Cu(CO)(HSO4) (P21/c): theory against experiment

Volume
- calculated, r²SCAN+rVV10: 12.6 Å³/atom
- experiment: 14.00 Å³/atom (diffraction)